Bi2AlFeO6 in R3 was studied in PBE+U (remark: not the ground state), where its net magnetization equals 0.50 Bohr magnetons per atom.

Within GW (G0W0 from PBEsol), cubic BaSnO3 in Pm-3m is found to have a calculated band gap of 1.48 eV. In experiments on it, the band gap is 2.95 eV (cubic perovskite, single crystal, optical transmission).

LaSc in P4/mmm (-2% biaxial strain in the (001) plane) was studied in DFT-PBEsol, where its cell volume per atom equals 28.2 A^3/atom.

Within PBE+U, PbO in Fm-3m is found to have an isotropic shear modulus μ (Hill approximation) of 37.80 GPa, a Hill-averaged Young's modulus of 98.66 GPa, a Hill-averaged Poisson ratio of 0.305, a longitudinal acoustic velocity (polycrystalline average) of 3.667 km s⁻¹, a speed of sound (shear waves, polycrystal) of 1.943 km s⁻¹ and a Debye characteristic temperature from elastic data of 244.4 K.

Within DFT-r2SCAN, GaAl2N3 in Cm (44% unlike-species pairs, Cm ordering) is found to have a calculated minimum direct band gap of 3.878 eV. Measurements on GaAl2N3 (alloy, P63mc) find a band gap of 4.87 eV (film, optical transmittance and reflectance).

Within DFT-PBE, B2NP in P3m1 (remark: without LO-TO splitting) is found to have a top zone-centre optical mode of 954 1/cm.

Within DFT-PBE, Ga5AlN6 in Cm (+2.4% (001) biaxial strain) is found to have a distance from Al to its farthest first-shell neighbor of 1.953 Å and an out-of-plane strain ε⊥ for the (001) orientation of -1.090 %.

TiHf2NbO8 in Cmmm was studied in DFT-PBEsol, where its cell volume per atom equals 11.7 A^3/atom.

Within DFT-PBEsol, coesite (SiO2) in C2/c (-4.5% biaxial strain in the (001) plane, other dimensions held) is found to have a lowest q = 0 optical phonon frequency ν_opt (minus sign if imaginary) of 76.98 1/cm.

Within PBE+D3(BJ), niningerite (MgS) is found to have a directional harmonic mean hole mass ⟨1/mh*⟩⁻¹ of 0.500 m_0.

Within WC, Fe2C in Pnnm (spins ferromagnetic) is found to have a net magnetization of 0.98 Bohr magnetons per atom. Measurements on Fe2C (ε) find a saturation moment per atom of 1.15 μB.

Within DFT-PBEsol, ilmenite-type MnSnO3 in R-3 (+0.75% shear, axes [11-20] and [0001]) (remark: not the ground state) is found to have an avg. NN distance rNN of 2.064 Å, a minimum first-shell coordination distance d_min of O of 2.058 Å and a distance from O to its farthest first-shell neighbor of 2.331 Å.

An isolated sheet of MnCl2 was studied in MACE-MPA-0+D3(BJ) (machine-learned potential), where its mean 2D Young's modulus equals 24.71 N/m.

Pb3ZnSe4 in P3m1 was studied in PET-OMAD-S (machine-learned potential) (remark: without LO-TO splitting), where its top zone-centre optical mode equals 200 1/cm.

Within DFT-PBEsol, MgLa2Ge2 in P4/mbm (uniaxially strained by -3% along [110], zero transverse strain) is found to have a density of electronic states g(E) within roughly 0.2 eV on either side of the Fermi level of 0.396 states/eV per atom, an E(ε) − E(0) of 9.455 meV per atom and a uniaxial stress (tension positive) of -3.961 GPa.

Within EAM (force field), MoFeAl6 in C2/m (+1.2% (100) biaxial strain) (remark: doubtful: it relaxed to a cell whose proportions differ from the given one's by over 8%) is found to have a cell volume per atom of 16.4 A^3/atom.